Computed values

| Formula | Space group | Case | Theory | Remark | Result | experiment |
|---|---|---|---|---|---|---|
| Cd3CoFe2Rh3Sc3 | Imm2 | - | PET-OMat-S (machine-learned potential) | - | highest zone-centre vibration of the computed cell 219.4 cm⁻¹; energy of mixing from ScRhFeCd and ScRhCoCd in the F-43m structure -0.316 meV/atom | - |
| MoSn2Se6 | C2/m | - | r2SCAN+rVV10 | - | formation energy -0.41 eV per atom | - |
| BeCN2 | I-42d | at 6 gigapascals | GLLB-SC | - | computed band gap 6.61 eV | - |
| MgCa4Te3S2 | Imm2 | - | MS-PBEl | doubtful: the cell and its end members may not have kept one structure | energy of mixing from Ca4MgS5 and Ca4MgTe5 in the Immm structure 55.63 meV/atom | - |
| Ba2CdO3 (barium cadmium oxide) | Immm | - | r2SCAN | doubtful | hole mass (harmonic mean over directions) 1.017 m_e | - |
| Mo4W5 | P-3m1 | - | r2SCAN+rVV10+SOC | - | volume 15.7 Å³ per atom | - |
| AlGa3P2Sb2 | Cmm2 | [001] axis strained uniaxially by +1.5% | r2SCAN | - | volume 24.5 Å³ per atom | - |
| BaCa2Se2S | Imm2 | - | SOGGA | - | volume 27.5 Å³ per atom | - |
| YCuP2 (yttrium copper phosphide) | I-4m2 | - | HSE06 | - | volume 17.7 Å³ per atom | YCuP2 (Cmme): volume = 17.13 Å³/atom (diffraction) |
| MgLiTeI | P3m1 | - | r2SCAN | - | volume 30.8 Å³ per atom | - |
| rock-salt TiC | Fm-3m | - | HSE06 | without LO-TO splitting | highest zone-center phonon 527 cm⁻¹ | - |
| Ca4ZnSe5 | R-3m | - | MACE-MPA-0 (machine-learned potential) | - | lowest optical phonon at the zone centre (negative if imaginary) -29.07 cm⁻¹ | - |
| In4MgAs4Se | R3m | - | evGW0@r2SCAN | - | computed band gap 0.63 eV | - |
| intermetallic LaAu5Zn | I-4m2 | - | PET-OMat-S (machine-learned potential) | - | elastic constant C44 15.73 GPa; Poisson's ratio (Hill average) 0.416 | - |
| Mg2La3Sn | Cmmm | - | HSE06 | - | density of states within about 0.2 eV of the Fermi level 0.780 states/eV per atom | - |
| HfZrN (hafnium zirconium nitride) | Cmmm | - | r2SCAN-L | - | formation energy -1.33 eV per atom | - |
| monoclinic magnesium tungsten oxide | - | under +1.12% shear between [100] and [010] | HSE06 | - | computed band gap 4.86 eV | unstrained MgWO4 (wolframite, P2/c): band gap = 4.06 eV (direct, optical absorption) |
| Zn2Li2AsP | Cm | [100] axis strained uniaxially by +1.2% | r2SCANh | - | computed smallest direct gap 1.926 eV | - |
| trichromium silicide | Fm-3m | [001] axis strained uniaxially by +0.8% | r2SCAN-L | doubtful | density of states within about 0.2 eV of the Fermi level 0.497 states/eV per atom; mean Fermi velocity 2.776 10⁵ m/s; spin polarisation near the Fermi level -84.38 %; largest spin moment on one atom 1.642 μB; energy relative to the unstrained cell 0.188 meV/atom; uniaxial stress, positive in tension 1.894 GPa | - |
| Ba3Ti2S6 (barium titanium sulfide) | I4/mmm | biaxially strained by +0.5% in the (001) plane | r2SCAN | doubtful | energy relative to the unstrained cell 0.544 meV/atom; mean in-plane stress, positive in tension 0.656 GPa | - |
| alpha-SnS | Pnma | at 4 GPa | HSE06 | - | computed smallest direct gap 1.145 eV | SnS (orthorhombic alpha, Pnma) at ambient pressure: smallest direct gap = 1.5 eV |
| BaCuAs2 (barium copper arsenide) | R-3m | with the lattice vectors of BaRhAs2 | r2SCAN+SOC | - | computed band gap 0.00 eV | - |
| intermetallic NbAgAu | P63/mmc | - | PBEsol | - | volume 16.7 Å³ per atom | - |
| GaAlMg2Li2O6 | C2 | - | HSE06 | - | volume 8.5 Å³ per atom | - |
| CdHgZnS3 (cadmium mercury zinc sulfide) | Imm2 | - | r2SCAN | - | hole mass (harmonic mean over directions) 0.296 m_e | - |
| RhTi3 | Pm-3m | - | PET-OMat-S (machine-learned potential) | - | lowest optical phonon at the zone centre (negative if imaginary) 111.7 cm⁻¹ | - |
| YSc4GaN6 (yttrium scandium gallium nitride) | Pmmm | - | HSE06 | - | computed smallest direct gap 1.315 eV | - |
| Al5InAs3Sb3 | P3m1 | -1.5% (11-20) biaxial strain, out-of-plane dimension fixed | PET-OMAD-S (machine-learned potential) | - | lowest optical phonon at the zone centre (negative if imaginary) 30.58 cm⁻¹ | - |
| intermetallic MgPt6Al | P4/mmm | - | HSE03+SOC | - | volume 14.8 Å³ per atom | - |
| intermetallic SrHfIr2Al | I-4m2 | - | LDA | - | formation energy -0.74 eV per atom | - |
| Ge2Si3C3 | P3m1 | under +1.5% shear between [11-20] and [1-100] | AM05 | - | density of states within about 0.2 eV of the Fermi level 0.310 states/eV per atom; energy relative to the unstrained cell -6.509 meV/atom; shear stress 1.486 GPa | - |
| ZrAl2Ge (zirconium aluminum germanide) | I4/mmm | - | PET-OMAD-S (machine-learned potential) | without LO-TO splitting | highest zone-center phonon 314 cm⁻¹ | - |